DFT results

1. W$_{3}$Ag$_{2}$Ni (space group P4/mmm), in the unit cell of W$_{3}$Ir$_{2}$Ni: PBEsol computed band gap 0.00 eV
2. Ge$_{6}$SnSe$_{8}$ (space group R-3): rev-vdW-DF2 (remark: doubtful) hole mass (harmonic mean over directions) 1.115 m_e
3. Ru$_{2}$CuNiAl$_{4}$ (space group P4mm): PBEsol formation energy -0.57 eV per atom
4. double perovskite Ba2MgUO6, (111) biaxial strain, ε = +2%: r2SCAN lattice constant a 8.469 Å, density 6.927 g/cm³, mean distance to the nearest neighbour 2.268 Å, shortest distance from Ba to its first shell of neighbours 2.948 Å, longest distance from Ba to its first shell of neighbours 3.026 Å, strain normal to the (111) plane -1.250 %; vs experiment: unstrained Ba2MgUO6 (Fm-3m): a = 8.379 Å
5. BiAs2PSe2Te4 (space group Pm): rev-vdW-DF2 formation energy -0.03 eV per atom
6. 3R-AgInO$_{2}$: HSE06 computed band gap 1.64 eV; vs experiment: optical gap = 2.1 eV (from a Tauc plot, at an unstated temperature, by diffuse reflectance, on a powder)
7. SrMg$_{2}$Ag$_{4}$ (space group I4/mmm), uniaxial strain ∥ [110]: +1%: r2SCAN energy relative to the unstrained cell 0.460 meV/atom, uniaxial stress, positive in tension 0.711 GPa
8. Cd$_{8}$Ge (space group I4/mmm): PBEsol volume 20.8 Å³ per atom
9. ZnBe$_{2}$S$_{3}$ (space group Cc): HSE06 computed smallest direct gap 4.364 eV, median energy of the optical transitions 8.311 eV
10. W$_{2}$S$_{3}$Se (space group R3m), R3m ordering, 15% unlike pairs: rVV10 volume 19.2 Å³ per atom
11. C$_{2}$As$_{4}$O$_{4}$Se$_{3}$ (space group C2/c): r2SCAN+D4 lowest optical phonon at the zone centre (negative if imaginary) -34.09 cm⁻¹
12. Pb$_{7}$SnS$_{6}$Se$_{2}$ (space group P2/m): MACE-MPA-0 (machine-learned potential) volume 27.7 Å³ per atom
13. Zr$_{4}$B$_{2}$SbS (space group P-6m2): HISS density of states within about 0.2 eV of the Fermi level 0.350 states/eV per atom
14. Nb$_{4}$W$_{5}$ (space group I4/mmm), uniaxial strain ∥ [110]: +2.4%: vdW-DF-C09 density of states within about 0.2 eV of the Fermi level 0.575 states/eV per atom
15. MgHf$_{3}$N (space group Pm-3m): LDA density of states within about 0.2 eV of the Fermi level 0.565 states/eV per atom, shear modulus (Hill average) 80.13 GPa, Young's modulus (Hill average) 206.0 GPa, elastic constant C11 279.2 GPa, elastic constant C12 100.7 GPa, elastic constant C44 74.55 GPa
16. MoNiAg2Al6 (space group Amm2): HISS computed band gap 0.00 eV
17. InAl$_{3}$P$_{2}$As$_{2}$ (space group R3m): PBEsol0 computed band gap 2.57 eV
18. Eu$_{3}$SnZnTe$_{5}$ (space group R3m), biaxially strained by +1.5% in the (0001) plane: r2SCAN volume 32.9 Å³ per atom
19. BBr$_{3}$ (space group P6$_{3}$/m), under an applied pressure of 8 GPa: HSE06+D3 elastic constant C33 66.03 GPa, elastic constant C44 13.13 GPa, Poisson's ratio (Hill average) 0.294
20. BaIrSiO$_{6}$ (space group P312), +2.25% shear deformation between [0001] and [11-20]: r2SCAN mean distance to the nearest neighbour 1.905 Å, shortest distance from Ba to its first shell of neighbours 2.648 Å, longest distance from Ba to its first shell of neighbours 2.713 Å
21. CsNa2As (space group Pmmn): PBEsol+D3 (remark: doubtful: the gap is so narrow that the bands may be inverted) hole mass (harmonic mean over directions) 1.045 m_e
22. Na$_{2}$LiCoH$_{6}$ (space group Fm-3m): LDA shear modulus (Hill average) 39.82 GPa, Young's modulus (Hill average) 93.99 GPa, elastic constant C11 94.56 GPa, elastic constant C12 26.19 GPa, elastic constant C44 44.09 GPa
23. MnAgCu$_{2}$ (space group R-3m), under an applied pressure of 5 GPa: PBEsol magnetic moment 0.00 μB per atom
24. TiMoHfO9 (space group P4mm), on the lattice of TiMoIrO9: PBEsol magnetic moment 0.33 μB per atom